First-principles data

HSE06 run on Nd2W3O12 (C2/c) finished: cell volume per atom = 14.7 Å^3/atom [measured: volume 14.36 Å³/atom (293 K, diffraction)]
r2SCAN run on Pt2IrNi2 (R-3m) finished: formation enthalpy = -0.06 eV per atom
r2SCAN run on LiSbO3 (R-3) finished: bulk elastic modulus = 81 GPa
r2SCAN+U run on MnO2 (Pbcn) finished: total magnetic moment per atom = 0.00 Bohr magnetons per atom
r2SCAN+rVV10 run on Ta6Sr5O20 (P-1) finished: shear modulus μ = 71 GPa, tensile modulus = 177 GPa
r2SCAN run on ZrN2 (I4/mcm) finished: total magnetic moment per atom = 0.00 Bohr magnetons per atom
PBEsol run on ordered W0.25Mo0.75N (P63mc), (10-11) face finished: γ_surf = 2.51 J m-2
r2SCAN+U run on Mo2NbCrO10 (P4/n) finished: theoretical density = 4.49 g/cm^3, energy above the lowest-energy combination of other phases = 75 meV atom⁻¹
RPBE run on Au7Ir3Zr5 (Cm), (001) face finished: DFT-RPBE adsorption energy E_ad of molecularly adsorbed CO = -1.67 eV
r2SCAN+U run on Cu5AuGe5BO18 (P1) finished: formation enthalpy = -1.40 eV per atom
a learned potential run on CsCl-type RhFe finished: energy cost of the most favorable two-atom site exchange from a machine learning interatomic potential, in cells relaxed by that potential and not by DFT = 0.88 eV, E(lowest other ordering) − E(crystal) from an ML potential (ML-relaxed cells without DFT relaxation, smallest cells only unless clearly negative in another) = 67 meV atom⁻¹
a learned potential (on structures that it relaxed and DFT didn't) run on Na2GeO3 (Cmc21), ion: H, by: interstitial, directions: 1 finished: MLIP migration barrier of interstitial H along the lowest-energy path = 0.33 eV